ilmenite-type MnGeO3, Sn substitutional on Ge, 1 in every 8 substituted / DFT-PBEsol / net spin moment of the cell 0.001 μB / largest spin moment on one atom 4.387 μB
CdZnSSe [R3m, rhombohedral], (11-20) facet, 4.0-Å-thick slab / DFT-PBEsol / calculated band gap 2.25 eV [experiment: Cd0.5Zn0.5S0.5Se0.5 (wurtzite, P63mc): band gap 2.43 eV (film, 300 K, optical transmission)]
Nb4TaVC2N4 [Cm, monoclinic] / AM05 (remark: doubtful: it includes the strain energy of another functional's geometry) / formation energy -0.90 eV per atom
Mo [Im-3m] / DFT-r2SCAN / Poisson's ratio (Hill average) 0.303 / longitudinal speed of sound in a polycrystal 6.543 km/s / transverse speed of sound in a polycrystal 3.477 km/s / elastic Debye temperature 462.6 K [experiment: Poisson's ratio 0.3 (bcc, polycrystal, from sound speeds), longitudinal speed of sound 6.25 km/s (polycrystal, 295 K), transverse speed of sound 3347 m/s (direct shear wave propagation), Debye temperature 375 K (calorimetric, heat capacity fit)]
Hf2TiC3 [P-3m1, trigonal], (10-10) facet, 8.4-Å-thick slab / DFT-PBE / work function 3.65 eV
In3Sn2 [C2/m, monoclinic], (110) facet, 9.2-Å-thick slab / DFT-PBE / mean distance to the nearest neighbour 3.088 Å / distance between the film's outermost nuclei 7.871 Å / shortest distance between two atoms 2.900 Å
stannite-type Cu2CoSiS4 / DFT-PBE (remark: not the ground state) / density of states within about 0.4 eV of the Fermi level 0.393 states/eV per atom / spin polarisation near the Fermi level -45.67 % / largest spin moment on one atom 2.121 μB
CoPtGeSi [Pmn21] / DFT-PBEsol / formation energy -0.53 eV per atom
ZrSiS [Cmme, orthorhombic], P substitutional on S, +1.6% biaxial strain in the (110) plane, 1/8 doping / SevenNet-l3i5 (machine-learned potential) / substitution energy 1.00 eV
Si2GeC [P-4m2] / SCAN / density of states within about 0.4 eV of the Fermi level 0.120 states/eV per atom
LiP5 [Pna2_1, orthorhombic] / HSE06@PBE / calculated band gap 2.04 eV
Hf2SnSiO8 [I-4m2, tetragonal], neutral Sn on the Hf site (4-fold site), supercell of 48 atoms / PBE0@PBE / calculated widest gap near the Fermi level 5.130 eV / calculated gap between filled and empty levels 5.130 eV
rock-salt ZnO [Fm-3m], (001) surface, 4.3 Å film / PBEsol+D3 / electron affinity 3.80 eV [experiment: ZnO (P63mc): electron affinity 4.4 eV (approximate value)]
Ti2Sn2S7Te [Pm, monoclinic], neutral vacancy on the S sublattice (site 7 of 7), supercell size: 24 atoms, reference: pure elements / DFT (LDA) (remark: doubtful: it includes the strain energy of another functional's geometry) / formation energy 1.97 eV
AlSb [F-43m], (110) surface, 13.2 Å film / DFT-PBEsol / calculated smallest direct gap 1.223 eV [experiment: AlSb (F-43m): smallest direct gap 2.22 eV (single crystal, 300 K, p-type, electroreflectance)]
Li4CdP2 [R-3m, rhombohedral], (11-20) facet, 4.4-Å-thick slab / DFT-PBE / mean distance to the nearest neighbour 2.406 Å / distance between the film's outermost nuclei 2.110 Å
TiSSe [P3m1, trigonal], 2D sheet, 1 monolayer / PBE+D3(BJ) (remark: doubtful) / work function 5.45 eV
K2TaNbO6 [I4mm, tetragonal] / DFT-PBEsol / highest zone-centre vibration of the computed cell 901.0 cm⁻¹
Ga2AlSb3 [Cm, monoclinic], Te substitutional on Sb (site 3 of 6), with 8.33% tellurium / PBEsol+D3(BJ) / calculated gap between filled and empty levels 0.000 eV
CdSnGe2Te2 [R3m, rhombohedral], neutral Sn on the Te site (next to 3 Cd), supercell of 24 atoms / PBE+D3(BJ) / mean outward shift of the defect site's first shell of neighbours 0.446 Å / largest shift of a host atom 1.974 Å
Co2P [Pnma], (001) surface, 6.5 Å film / PBE+rVV10L (remark: doubtful: it includes the strain energy of another functional's geometry) / surface energy 2.34 J/m²
ScTlS2 [P6_3/mmc, hexagonal], (11-20) facet, 5.6-Å-thick slab / DFT-r2SCAN / mean distance to the nearest neighbour 2.604 Å / distance between the film's outermost nuclei 4.904 Å / shortest distance between two atoms 2.440 Å
ordered InP0.6As0.4 [I-4m2, tetragonal] / DFT-PBE / bulk modulus 55 GPa
Te8S [C2], (100) surface, 14.7 Å film / DFT-PBE (remark: doubtful: it includes the strain energy of another functional's geometry) / surface energy 0.19 J/m²